Calculated properties

compound	space group	system	theory	remark	result	experiment
ordered ZnSe₀.₅Te₀.₅	Cm	(010)-oriented surface, 4.1 Å thin film	r2SCAN	-	VBM depth below vacuum 5.82 eV	-
ZrSn₃Se₈ (zirconium tin selenide)	P2/m	In atom occupying a Sn lattice site (InSn) (site 1 of 2), on 1 of 9 sublattice sites	r2SCAN+D3(BJ)-ATM	-	DOS near EF (about ±0.4 eV) 0.410 states/eV per atom	-
Rh₃Zn intermetallic	I4/mmm	neutral O interstitial (Oᵢ), supercell of 32 atoms	MS1	-	DOS near EF (about ±0.4 eV) 0.758 states/eV per atom	-
SrBiO₂Cl	P2₁/m	(010)-oriented surface, 6.3 Å thin film	HSEsol	-	calculated minimum direct energy gap 4.365 eV	bulk SrBiO2Cl (Cmcm): band gap 3.5 eV (powder)
La₂Ru₃Co intermetallic	R-3m	-	PBEsol+DMFT	-	largest local d moment surviving at long times in the paramagnet 0.721 μB; max. instantaneous d moment 1.611 μB	-
h-W₂N₃	-	F atom occupying a N lattice site (FN) (6-fold site), F doping level: 4.17%	rVV10	-	DOS near EF (about ±0.4 eV) 0.391 states/eV per atom	-
Ta3Nb3W2C4	P3m1	Zr substituting for Ta (site 2 of 3), 1 in 12	r2SCAN+SOC	-	DOS near EF (about ±0.4 eV) 0.354 states/eV per atom	-
Li₂BeGeSe₄	I-4	-	HSE03	-	V/N 21.6 Å3/atom	-
Ta₃MoS₇Se	R3m	-	rVV10	-	unit-cell parameter a 3.347 Å; c-axis lattice parameter 73.88 Å	-
Mg2SiO4	Cmc21	-	HSEsol	-	calculated widest DOS gap near the Fermi level EF 6.939 eV; calculated ε(lowest unoccupied) − ε(highest occupied) 6.939 eV	Mg2SiO4 (forsterite, Pnma): band gap 8.7 eV (300 K, normal-incidence specular reflectance)
InGa3Al2As6	P1	neutral As vacancy (site 6 of 6), 24-atom cell	r2SCAN	-	average displacement of first-nearest-neighbor atoms away from the defect site -0.150 Å; maximum host-atom displacement Δr_max 0.532 Å	-
NaSr₃Sb₂H	Immm	-	r2SCAN+D3(BJ)+SOC	-	calculated E_gap 1.18 eV	-
Ga₆PSb₅	P3m1	neutral vacant Sb site (VSb) (site 2 of 5), 36-atom simulation cell, with respect to the elemental phases	LDA	doubtful: it includes the strain energy of another functional's geometry	defect formation enthalpy ΔHf 3.11 eV	-
TlI₃ (thallium iodide)	Pnma	-	PET-OMAD-S (machine-learned potential)	-	formation energy from the elements -0.50 eV atom⁻¹	-
VPt₄ intermetallic	C2/m	W atom occupying a vanadium lattice site (W_{V}), on 1 of 6 sublattice sites	r2SCAN	-	substitutional energy 0.61 eV	-
TiMo₆Al intermetallic	Pm-3	-	PBEsol	-	DOS near EF (about ±0.4 eV) 0.664 states/eV per atom	-
ordered Ba₀.₂₅Sr₀.₇₅S	P4/mmm	(110)-oriented surface, 6.1 Å thin film	r2SCAN+D3(BJ)	-	surface formation energy 0.51 J/m²	-
Ca₃WN₃ (calcium tungsten nitride)	P6₃/m	-	r2SCAN	-	V/N 17.7 Å3/atom	-
Ti₂WSi₂ (titanium tungsten silicide)	P4/mbm	(101)-oriented surface, 10.6 Å thin film	LDA	-	vacuum work function 4.21 eV	-
Ta₄Co₇IrAl₄ intermetallic	Fd-3m	distant dopant pair	r2SCAN	-	DOS near EF (about ±0.4 eV) 0.190 states/eV per atom; DOS spin polarization near EF 97.95 %; net spin magnetization integrated over the cell 16 μB; highest spin moment of any atom 1.300 μB	-
AgSbS₂	P-1	Cd atom occupying an Ag lattice site (CdAg) (2-fold site), on 1 of 8 sublattice sites	r2SCAN	-	unit-cell parameter a 4.655 Å; unit-cell edge length b 6.776 Å; c-axis lattice parameter 13.36 Å; mean dopant–neighbour distance over the 2 closest atoms 2.458 Å; relative change in mean atomic volume 0.124 %	-
NbV₂C₂ (niobium vanadium carbide)	R-3m	(11-20)-oriented surface, 6.0 Å thin film	HSE06	-	calculated E_gap 0.00 eV	-
LaZnNiGe₂ (lanthanum zinc nickel germanide)	I-4m2	In atom occupying a Zn lattice site (InZn), on 1 of 5 sublattice sites	r2SCAN	-	unit-cell parameter a 4.204 Å; c-axis lattice parameter 10.49 Å; mean dopant–neighbour distance over the 4 closest atoms 2.608 Å; relative change in mean atomic volume 1.986 %	-
YPSe4	-	Si substituting for P in a sheet, 1 in 6	PBEsol	doubtful	vacuum work function 5.98 eV	-